Calculated properties

compound  symmetry  theory  estimated Vickers hardness (empirical correlation) [GPa]  polycrystalline longitudinal sound velocity [km/s]  transverse wave speed cT in a polycrystalline solid [km/s]  Debye temperature (elastic) [K]  experiment
B2PN  Cm  GGA-PBEsol  30.08  12.41  7.878  1258  -
ordered Sn0.875Ge0.125  P-43m  GGA-PBEsol  3.502  3.648  2.028  209.1  -
ordered In0.25Al0.75Sb  P-43m  PET-OMAD-S (machine-learned potential)  3.989  4.235  2.378  252.6  -
ordered Sn0.875Si0.125  P-43m  GGA-PBEsol  3.660  3.784  2.111  218.6  -
Ge  -  GGA-PBEsol  7.205  4.976  3.006  348.7  microindentation hardness 7.644 GPa, longitudinal speed of sound 5.4 km/s, transverse speed of sound 3.2 km/s (cubic), Debye temperature 374 K (pure)
BN  F-43m  SevenNet-0 (machine-learned potential)  35.92  14.10  8.272  1509  Vickers hardness 47 GPa (cubic), longitudinal speed of sound 16000 m/s (zinc blende, orientational average, inelastic X-ray scattering), transverse speed of sound 11200 m/s (zinc blende, orientational average, inelastic X-ray scattering), Debye temperature 1700 K (zincblende)
c-BAs  -  PET-OMAD-S (machine-learned potential)  16.26  7.289  4.543  623.8  Knoop hardness 19 GPa, Debye temperature 668 K (single crystal, calorimetric, low-temperature heat capacity)
α-Sn  Fd-3m  PET-OMAD-S (machine-learned potential)  2.787  3.424  1.805  184.0  Debye temperature 210 K (gray); Sn (I41/amd): transverse speed of sound 1.67 km/s (polycrystal, 295 K); Sn (bct, I41/amd): Vickers hardness 5 kgf/mm² (annealed); Sn (phase not stated): longitudinal speed of sound 3.32 km/s (plate (bulk) velocity)
ordered GaSb0.75As0.25  P-43m  GGA-PBEsol  4.949  4.230  2.437  268.4  -
GaSb  -  GGA-PBEsol  4.682  4.078  2.357  255.1  microindentation hardness 4.48 GPa, longitudinal speed of sound 4.26 km/s (298 K), transverse speed of sound 2.52 km/s, Debye temperature 266 K (referred to 0 K)
ordered Sn0.25Si0.75C  P-43m  GGA-PBEsol  22.30  9.344  5.726  832.1  -
zinc-blende BP  -  PET-OMAD-S (machine-learned potential)  20.18  10.60  6.666  966.9  Knoop hardness 31.38 GPa (sphalerite), Debye temperature 950 K (calorimetric, T→0 limit from published cryogenic heat capacities)